Computed values

mBJ run on SnSiO4 in C2221 finished: calculated minimum direct energy gap = 5.245 eV
LDA run on LaYTa2O8 (lanthanum yttrium tantalum oxide) in P2 finished: calculated minimum direct energy gap = 4.081 eV
LDA run on W2Mo2Se3Te5 in P3m1, under uniaxial strain of -1% in the [0001] direction finished: calculated minimum direct energy gap = 0.438 eV
GW (G0W0@PBE) run on Mo2Se3Te in P3m1 finished: calculated minimum direct energy gap = 1.448 eV; vs lab value: Mo2Se3Te (alloy, P63/mmc): optical gap 1.42 eV (1 layer, photoluminescence peak)
BLYP run on Ba2TiPbO6 (barium titanium lead oxide) in P4/mmm (remark: doubtful: the gap is so narrow that the bands may be crossed or inverted) finished: calculated minimum direct energy gap = 0.407 eV
LDA run on 1T-SnSe2 in P-3m1 finished: calculated minimum direct energy gap = 0.696 eV; vs lab value: smallest direct gap 1.97 eV (CdI2 type, single crystal, 77 K, allowed direct transitions, optical absorption edge)
PBE+D3(BJ) run on Sb4S3Se3 in P2/m (remark: doubtful: the gap is so narrow that the bands may be crossed or inverted) finished: calculated minimum direct energy gap = 0.081 eV; vs lab value: Sb4S3Se3 (alloy, Pnma): band gap 1.33 eV (nanostructure, optical absorption)
LDA run on GaAl3N4 (gallium aluminum nitride) in P3m1, under uniaxial strain of +1.6% in the [0001] direction finished: calculated minimum direct energy gap = 3.368 eV; vs lab value: Al0.75Ga0.25N (alloy, wurtzite, P63mc): band gap 5.25 eV (film, 300 K, deep-UV photoluminescence)